Q: What does DFT (PBEsol) give for orthorhombic Ag2Se2SnTe (space group Cmc21, No. 36) (at 0.5 GPa)?
A: The volume is 28 Å³/atom.

Q: What does vdW-DF-C09 give for rhombohedral LuNaTe2 (space group R-3m, No. 166)?
A: The volume is 30 Å³/atom.

When Nb5Te4 (I4/m) is measured, the volume is 21.63 Å³/atom (diffraction).
Task: estimate the SevenNet-l3i5 (machine-learned potential) result for tetragonal Nb5Te4 (space group I4/m, No. 87).
Answer: volume 22 Å³/atom

Q: What does PET-OMat-S (machine-learned potential) give for rhombohedral AgCoO6Y2 (space group R-3, No. 148)?
A: The volume is 12 Å³/atom.

Q: What does r2SCAN meta-GGA give for monoclinic CrP4V3 (space group Pm, No. 6) (biaxial ε∥ = +2%, (001) plane)?
A: The volume is 13 Å³/atom.

Task: estimate the PET-OMat-S (machine-learned potential) result for tetragonal Ag2GeMgS4 (space group I-42m, No. 121).
Answer: volume 23 Å³/atom

When unstrained MoO3 (Pnma) is measured, the volume is 12.69 Å³/atom (diffraction).
Q: What does rev-vdW-DF2 give for MoO3-II (biaxial ε∥ = -1%, (001) plane)?
A: The volume is 13 Å³/atom.

Task: estimate the DFT (PBEsol) result for rhombohedral As4Ga4InP (space group R3m, No. 160) (at 2 GPa).
Answer: volume 23 Å³/atom

Q: What does DFT (PBEsol) give for CdCrRh2 (space group P4/mmm)?
A: The volume is 14 Å³/atom.

Experimentally, CN6O (Pnma) at ambient pressure has a volume of 13.58 Å³/atom (150 K, diffraction).
Task: estimate the PET-MAD-S 1.6+D3(BJ) (machine-learned potential) result for orthorhombic CN6O (space group Pnma, No. 62) (at 3 GPa).
Answer: volume 11 Å³/atom

Task: estimate the r2SCAN meta-GGA result for K3Na2AuO2Te (space group P-4m2) (-2% biaxial strain in the (001) plane).
Answer: volume 26 Å³/atom

Experimentally, unstrained MnPd (Pm-3m) has a volume of 15.63 Å³/atom (diffraction).
Q: What does WC give for B2 MnPd (space group Pm-3m, No. 221) (biaxial ε∥ = -2%, (111) plane) (remark: not the ground state)?
A: The volume is 14 Å³/atom.

Task: estimate the PET-OMat-S (machine-learned potential) result for tetragonal Al4FeMn3 (space group P4/mmm, No. 123) (under uniaxial strain of -4.5% in the [001] direction) (remark: doubtful: it relaxed to a cell whose proportions differ from the given one's by over 8%).
Answer: volume 13 Å³/atom

Q: What does AM05 give for rhombohedral GaInO4Zn (space group R3m, No. 160)?
A: The volume is 12 Å³/atom.

Q: What does HSE06 hybrid DFT give for orthorhombic La3MgN (space group Pmmm, No. 47) (biaxial ε∥ = -2%, (010) plane)?
A: The volume is 28 Å³/atom.

Task: estimate the r2SCAN meta-GGA result for rhombohedral AuFeNi2 (space group R-3m, No. 166).
Answer: volume 13 Å³/atom

Q: What does r2SCAN meta-GGA give for orthorhombic ordered Cd0.5Mg0.5Se (space group Cmc21, No. 36)?
A: The volume is 26 Å³/atom.

Q: What does PET-OMat-S (machine-learned potential) give for rhombohedral MnS6Y2Zr (space group R3, No. 146) (biaxial ε∥ = +1.6%, (10-10) plane)?
A: The volume is 23 Å³/atom.

Task: estimate the DFT (PBEsol) result for orthorhombic IrMoRu5W (space group Amm2, No. 38).
Answer: volume 14 Å³/atom

Q: What does PET-OMat-S (machine-learned potential) give for rhombohedral HfO14Y4Zr3 (space group R-3m, No. 166) (biaxial ε∥ = -3%, (0001) plane)?
A: The volume is 13 Å³/atom.

Task: estimate the DFT (PBEsol) result for tetragonal CoRu4Zr5 (space group P4/mmm, No. 123) (at 6 GPa).
Answer: volume 16 Å³/atom

Task: estimate the r2SCAN meta-GGA result for Hf5Cd4Al (space group P4/mmm).
Answer: volume 20 Å³/atom

Task: estimate the PET-OMAD-S (machine-learned potential) result for tetragonal As2BSc4 (space group I4/mmm, No. 139).
Answer: volume 19 Å³/atom

Q: What does DFT-LDA give for orthorhombic InO4Sb (space group Cmmm, No. 65)?
A: The volume is 12 Å³/atom.